DFT results

1. Ga3BP4 (P-43m): PBEsol hole mass (harmonic mean over directions) 0.327 m_e, shear modulus (Hill average) 64.73 GPa, Young's modulus (Hill average) 159.6 GPa, highest zone-centre vibration of the computed cell 588.4 cm⁻¹, energy of mixing from BP and GaP in the F-43m structure 131.6 meV/atom, Poisson's ratio (Hill average) 0.233
2. SrGaGeH (P3m1): PW91 hole mass (harmonic mean over directions) 0.330 m_e
3. Cs2SnBr4Cl2 (I4/mmm): LDA (remark: doubtful) hole mass (harmonic mean over directions) 1.114 m_e
4. GaAlN2 (P3m1), -2.4% equibiaxial strain in (0001): optB88-vdW hole mass (harmonic mean over directions) 0.575 m_e, energy relative to the unstrained cell 17.55 meV/atom, mean in-plane stress, positive in tension -11.23 GPa
5. YScAlN3 (P3m1): PW91 hole mass (harmonic mean over directions) 0.434 m_e
6. lithium iodide (LiI) (Fm-3m): mBJ hole mass (harmonic mean over directions) 0.789 m_e
7. CuAu-ordered InGaP2 (P-4m2), +1% biaxial strain in the (001) plane: rSCAN hole mass (harmonic mean over directions) 0.194 m_e, energy relative to the unstrained cell 1.721 meV/atom, mean in-plane stress, positive in tension 1.161 GPa
8. indium(I) bromide (InBr) (Cmcm): PBEsol hole mass (harmonic mean over directions) 0.236 m_e, shear modulus (Hill average) 9.81 GPa, Young's modulus (Hill average) 25.69 GPa, Poisson's ratio (Hill average) 0.309, longitudinal speed of sound in a polycrystal 2.580 km/s
9. SiGe (P-6m2): LDA hole mass (harmonic mean over directions) 0.187 m_e
10. tetragonal rutile tin dioxide: PBEsol hole mass (harmonic mean over directions) 1.384 m_e
11. Ca2ZnN2 (I4/mmm), +0.8% equibiaxial strain in (001): PBEsol hole mass (harmonic mean over directions) 0.765 m_e, energy relative to the unstrained cell 0.984 meV/atom, mean in-plane stress, positive in tension 1.371 GPa
12. zinc-blende ZnS: PBE hole mass (harmonic mean over directions) 0.373 m_e; vs experiment: hole mass 0.59 m_e (zincblende, 300 K)
13. Cu4I3Br (P-43m): PBEsol hole mass (harmonic mean over directions) 0.386 m_e, shear modulus (Hill average) 15.16 GPa, Young's modulus (Hill average) 41.28 GPa, highest zone-centre vibration of the computed cell 157.1 cm⁻¹, energy of mixing from CuBr and CuI in the F-43m structure 6.421 meV/atom, Poisson's ratio (Hill average) 0.361
14. zinc-blende aluminum phosphide (F-43m), +0.5% equibiaxial strain in (001): PBEsol hole mass (harmonic mean over directions) 0.343 m_e, energy relative to the unstrained cell 0.364 meV/atom, mean in-plane stress, positive in tension 0.617 GPa
15. MgZnO2 (P-4m2): r²SCAN hole mass (harmonic mean over directions) 0.921 m_e
16. MgZnTe2 (P3m1): LDA hole mass (harmonic mean over directions) 0.287 m_e
17. LiAg3Cl4 (Pm-3m): r2SCAN+D3(BJ) hole mass (harmonic mean over directions) 0.755 m_e, energy of mixing from AgCl and LiCl in the Fm-3m structure 27.17 meV/atom
18. GaB3P4 (P-43m): LDA hole mass (harmonic mean over directions) 0.242 m_e
19. InAlN2 (R3m), +1.6% biaxial strain in the (0001) plane: WC hole mass (harmonic mean over directions) 0.319 m_e
20. NaCl-type strontium selenide: LDA hole mass (harmonic mean over directions) 0.383 m_e
21. cristobalite-type BPO4 (I-4), +3% biaxial strain in the (100) plane: PBEsol+D3 hole mass (harmonic mean over directions) 4.243 m_e, energy relative to the unstrained cell 11.89 meV/atom, mean in-plane stress, positive in tension 6.170 GPa
22. Ca2AsCl (R-3m): PBEsol+D3 hole mass (harmonic mean over directions) 0.555 m_e, shear modulus (Hill average) 24.28 GPa, Young's modulus (Hill average) 60.39 GPa, elastic constant C11 79.66 GPa, elastic constant C12 25.14 GPa
23. MgIn2GeN4 (I-4): PBEsol hole mass (harmonic mean over directions) 0.328 m_e, shear modulus (Hill average) 68.41 GPa, Young's modulus (Hill average) 177.5 GPa, elastic constant C11 194.9 GPa, elastic constant C12 122.7 GPa
24. zinc-blende boron arsenide: PBEsol hole mass (harmonic mean over directions) 0.232 m_e, shear modulus (Hill average) 129.0 GPa, Young's modulus (Hill average) 296.3 GPa, elastic constant C11 277.8 GPa, elastic constant C12 71.67 GPa; vs experiment: shear modulus 128 GPa (cubic), Young's modulus 388 GPa (cubic, single crystal), C11 285 GPa (cubic, single crystal, 298 K), C12 76 GPa (single crystal, 295 K, picosecond interferometry)